First-principles data

compound  symmetry  theory  result  experiment
Bi2S3  P31c, trigonal  DFT-LDA  effective mass of electrons 0.24 m₀  Bi2S3 (Pnma): electron mass 0.76 m_e (polycrystal, 3.4e+19 carriers per cm³, 295 K)
Fe2BeSi  P4/mmm, tetragonal  DFT (r2SCAN)  net magnetic moment μ 0.33 μB/atom  -